First-principles data

WReP4 (space group Cm, No. 8) / PBE / calculated E_gap 0.00 eV
LuNbP2I2 (space group Pm, No. 6), (100)-plane biaxial strain: +1.5% / HSE06@PBE / calculated direct band gap 1.960 eV
In4AsN3 (space group P-43m), +1.5% uniaxial strain along [001] / CHGNet 0.3.0 (machine-learned potential) / E_strained − E_unstrained 0.314 meV atom⁻¹ / tension-positive uniaxial stress 0.331 GPa
CuAuO2 (space group R-3m, No. 166), at 8 gigapascals / r²SCAN / electronic density of states near the Fermi level (within about 0.2 eV) 0.289 states/eV per atom / mean Fermi speed 3.986 10⁵ m/s / spin polarisation in the vicinity of the Fermi level -5.59 % / largest atomic spin magnetic moment 0.843 μ_B
RuFe2Pd (space group P4/mmm, No. 123) / PBE (remark: not the ground state) / net magnetization 1.85 μ_B/atom
Ca2ZnO3 (space group Immm, No. 71), (001)-plane biaxial strain: +3.6% / PBEsol / E_strained − E_unstrained 24.77 meV atom⁻¹ / average in-plane stress (σ_xx + σ_yy)/2 (tensile > 0) 8.532 GPa
MnRh (space group Pm-3m, No. 221), (001)-plane biaxial strain: +1% / PBEsol / density 9.747 g/cc / mean NN distance 2.595 angstrom / minimum first-shell distance around Rh 2.595 angstrom / longest Rh bond length in the first coordination shell 2.595 angstrom / ε_zz (z normal to the (001) plane) -1.138 %
HfNbGe2O8 (space group P-4m2), at 1.5 GPa / PBE / ΔV/V -1.088 %
La2ZnMo3O10 (space group I-4m2, No. 119) / PBE / V/N 13.1 Å³ per atom
chalcopyrite silver gallium sulfide (space group I-42d, No. 122) / LDA (remark: without LO-TO splitting) / highest Γ-point phonon frequency 364 cm-1; vs expt.: highest zone-centre phonon 368 cm⁻¹ (a transverse E mode)
KAuSeO6 (space group P312, No. 149), at 8 gigapascals / SevenNet-0 (machine-learned potential) / V/N 13.6 Å³ per atom
Sc4MnGa3 (space group I4/mcm, No. 140) / PBE / V/N 18.9 Å³ per atom
TiMoCu2 (space group P4mm, No. 99) / PBE / calculated E_gap 0.00 eV
Cs2SnBrClI4 (space group I4mm, No. 107), (001)-plane biaxial strain: -1.5% / PET-OMat-S+D3(BJ) (machine-learned potential) / V/N 40.6 Å³ per atom
ordered PtGe0.5Si0.5 (space group Pmc21, No. 26), sheared by +3.38% between the [001] and [100] axes / PBE / electronic density of states near the Fermi level (within about 0.2 eV) 0.234 states/eV per atom
ordered Sn0.125Si0.875C (space group Pm, No. 6), sheared by +4.5% between the [010] and [001] axes / PBE / harmonic mean of the directional hole effective masses 0.669 m0 / E_strained − E_unstrained 9.612 meV atom⁻¹ / τ_shear 6.116 GPa